Computed values

Task: estimate the PBEsol result for RuIr4Co3 [P2].
Answer: V/N 12.7 Å3/atom

Task: estimate the SevenNet-0+D3(BJ) (machine-learned potential) result for 3R-MoSSe [R3m].
Answer: V/N 18.5 Å3/atom

Q: What does MACE-MPA-0 (machine-learned potential) give for Hf2CaSrO6 [I-42m, No. 121]?
A: The V/N is 13.5 Å3/atom.

Q: What does r2SCAN give for AlScLa2O6 [P4/mmm, No. 123] (6 GPa)?
A: The V/N is 11.8 Å3/atom.

Task: estimate the CHGNet 0.3.0 (machine-learned potential) result for NaGdGa6 [P4/mmm] (-3% biaxial strain in the (110) plane).
Answer: V/N 19.4 Å3/atom

Task: estimate the PBE result for hP12-WB2 [P6_3/mmc, No. 194] (under biaxial strain of +1% in the (10-10) plane).
Answer: V/N 9.4 Å3/atom
Measurements on unstrained WB2 (P63/mmc) find a volume of 8.91 Å³/atom (diffraction).

Q: What does LDA give for B2Al5As5Sb2 [R3m, No. 160]?
A: The V/N is 21.2 Å3/atom.

Task: estimate the PBE result for BiNaS2 [P4/mmm, No. 123].
Answer: V/N 23.3 Å3/atom